DFT results

When MgZn3O4 (alloy, P63mc) is measured, the band gap is 3.83 eV (film, optical absorption). MgZn3O4 (Pm) was studied in HSE06@PBE, where its calculated electronic band gap equals 2.99 eV.

Within DFT-r2SCAN, rhombohedral Hg2SeTe (R3m) is found to have a shear modulus (VRH average) of 12.76 GPa, a VRH-averaged elastic modulus E of 34.92 GPa, a C11 of 66.12 GPa, a C12 of 34.83 GPa, a C13 of 30.73 GPa and a C33 of 71.65 GPa.

orthorhombic BC2N (P2221) (+2% [001] uniaxial strain, lateral dimensions fixed) was studied in DFT (LDA), where its elastic strain energy equals 5.813 meV/atom and its axial stress under uniaxial loading (tensile positive) equals 17.85 GPa.

In the lab, CdSe (F-43m) shows a zone-centre TO phonon of 169 cm⁻¹ (zincblende, 300 K). Within DFT-PBEsol, cubic cadmium selenide (F-43m) (remark: without LO-TO splitting) is found to have a highest phonon wavenumber at q = 0 (without LO–TO splitting) of 168 cm⁻¹.

In the lab, Rh2CuSn (Fm-3m) shows a volume of 14.51 Å³/atom (diffraction). L21 Rh2CuSn was studied in DFT (LDA), where its cell volume per atom equals 14.1 Å³/atom.

In the lab, RuSi (phase not stated) shows a formation enthalpy of -15.9 kcal/mol (298 K). Within DFT-r2SCAN, hexagonal ruthenium monosilicide (RuSi) (P63/mmc) (starting from the wurtzite structure) is found to have a ΔHf of -0.04 eV atom⁻¹.

tetragonal silver antimony selenide (AgSbSe2) (P4/mmm) was studied in DFT-PBE, where its average DOS within approximately ±0.2 eV of the Fermi level equals 0.285 states/eV per atom and its average electron speed at the Fermi level equals 4.191 10⁵ m/s.

Within PBE+U, orthorhombic vanadium rhodium oxide V2Rh4O9 (Pbam) is found to have a lattice constant a of 6.463 Å, a lattice parameter b of 8.334 Å and a unit-cell edge length c of 6.647 Å.

Within DFT-PBE, cubic PtPd intermetallic (Fd-3m) (remark: doubtful) is found to have an average DOS within approximately ±0.4 eV of the Fermi level of 1.624 states/eV per atom.

Within AM05, tetragonal PbCdSSe (P4/mmm) is found to have a cell volume per atom of 24.3 Å³/atom.

hexagonal KCaCO3F (P-6m2) (at the lattice parameters of KSrCO3F) was studied in DFT-r2SCAN, where its wavenumber of the lowest-lying optical phonon at the Brillouin zone centre (negative if imaginary) equals -41.26 cm⁻¹, its direction-averaged optical dielectric constant equals 2.230, its static refractive index n(0) averaged over directions equals 1.493 and its optical birefringence (extraordinary minus ordinary) equals -0.116.

Within DFT-PBE, hexagonal scandium tantalum indium carbide ScTaInC (P-6m2) is found to have an average DOS within approximately ±0.4 eV of the Fermi level of 0.363 states/eV per atom.

HfSnO4 (P-4m2) was studied in DFT-PBEsol, where its cell volume per atom equals 11.2 Å³/atom.

spinel magnesium indium oxide was studied in DFT-r2SCAN, where its calculated electronic band gap equals 2.60 eV.

tetragonal titanium niobium carbide TiNbC2 (P4/mmm) was studied in DFT-PBE, where its cell volume per atom equals 10.8 Å³/atom.

trigonal AlBN2 (P-3m1) was studied in r²SCAN+rVV10, where its calculated electronic band gap equals 0.00 eV.